DFT results

cesium copper chloride CsCu$_2$Cl$_3$ (Cmcm, No. 63) by revPBE+D3(BJ) → calculated VBM–CBM gap 2.04 eV; vs experiment: CsCu2Cl3 (Cmcm): optical gap 4.33 eV (film, 90 K, optical absorption)
ordered Si$_{0.5}$Ge$_{0.5}$ (P3m1, No. 156), biaxially strained by +1.6% in the (0001) plane by GGA-PBE (remark: without LO-TO splitting) → ω$_{max}$(Γ) 458 cm^-1; vs experiment: Si0.5Ge0.5 (diamond-type random alloy, Fd-3m): highest zone-centre phonon 490 cm⁻¹ (film, 300 K, Raman scattering)